First-principles data

MgSn2Sb2 in Cmc21, (110) surface, 9.1 Å film by GGA-PBEsol (remark: doubtful: the gap is so narrow that the bands may be crossed or inverted) → calculated direct gap E_g,dir 0.148 eV
Ca2BiF in P21/c, (001) surface, 13.8 Å film by GGA-PBEsol → calculated direct gap E_g,dir 1.035 eV
ScSeCl in Pmmn, sheet, 2 layers by HSE06+D3 → calculated direct gap E_g,dir 2.496 eV, direction-averaged hole mass m_h (harmonic mean) 0.357 mₑ
Ti2TeSe6 in C2/m, nanosheet, 2 monolayers by rVV10 → calculated direct gap E_g,dir 0.223 eV
SrHI in P4/nmm by HISS → calculated direct gap E_g,dir 4.842 eV
MgHgSe2 in I-42d, (110) surface, 6.4 Å film by HSE → calculated direct gap E_g,dir 2.425 eV
ordered Ga0.5In0.5As in Pmc2_1, (110)-oriented surface, slab thickness = 3.6 Å by r²SCAN → calculated direct gap E_g,dir 1.969 eV; vs measured: Ga0.5In0.5As (alloy, F-43m): band gap 0.72 eV (polycrystal, 300 K, direct, n = 5e16 to 2.5e18 cm-3, photoconductivity)
Ga2SSeTe in Cm, (010)-oriented surface, slab thickness = 3.9 Å by GW (G0W0 from r2SCAN) → calculated direct gap E_g,dir 4.422 eV
MgLiKO2 in C2/m by HISS → calculated direct gap E_g,dir 6.093 eV
HfGeN2O in Cc, (010)-oriented surface, slab thickness = 9.3 Å by HSE03 (remark: doubtful: the cells may differ in a second way, such as a distortion that only some of them made, so their differences needn't come from the stated change) → calculated direct gap E_g,dir 2.452 eV
InCsBr3 in P-1 by GGA-PBEsol → calculated direct gap E_g,dir 2.727 eV
PbSnPo2 in R-3m by HSE → calculated direct gap E_g,dir 0.219 eV
ordered Hg0.5Zn0.5Se in Cm, (010)-oriented surface, slab thickness = 4.1 Å by HISS → calculated direct gap E_g,dir 2.773 eV
ordered Hf0.4Zr0.6Se1.4Te0.6 in Cm, nanosheet, 2 monolayers by r²SCAN (remark: doubtful: the gap is so narrow that the bands may be crossed or inverted) → calculated direct gap E_g,dir 0.159 eV
HgKS in C2/m, (001)-oriented surface, slab thickness = 14.2 Å by r2SCAN+rVV10 → calculated direct gap E_g,dir 1.462 eV
In2Sr3As4 in C2/m, (110)-oriented surface, slab thickness = 12.1 Å by HSE12s → calculated direct gap E_g,dir 1.406 eV
alpha-sodium aluminium hydride, (101)-oriented surface, slab thickness = 4.5 Å by evGW0@PBEsol (remark: doubtful) → calculated direct gap E_g,dir 9.089 eV
ordered Cd0.25Zn0.75S0.5Te0.5 in P3m1, (11-20)-oriented surface, slab thickness = 4.1 Å by HISS+SOC → calculated direct gap E_g,dir 3.621 eV
HgTl4S2 in P-1, (100) surface, 7.8 Å film by HISS+SOC → calculated direct gap E_g,dir 1.583 eV
ZrO2 (zirconium oxide) in C2/m by HISS+SOC → calculated direct gap E_g,dir 7.065 eV; vs measured: ZrO2 (monoclinic, P21/c): smallest direct gap 5.3 eV (electron energy loss spectroscopy)
Hf2MgO5 in Cmcm, (001)-oriented surface, slab thickness = 10.4 Å by optB88-vdW → calculated direct gap E_g,dir 4.038 eV
Ga5N2PAs2 in R3m, (11-20)-oriented surface, slab thickness = 3.6 Å by HSEsol → calculated direct gap E_g,dir 2.836 eV
LiInS2 (lithium indium sulfide) in Pna2_1 by r²SCAN → calculated direct gap E_g,dir 2.761 eV; vs measured: band gap 3.54 eV (single crystal)
ordered In0.5Al0.5Se in C2/c, (001)-oriented surface, slab thickness = 12.3 Å by GGA-PBEsol → calculated direct gap E_g,dir 0.631 eV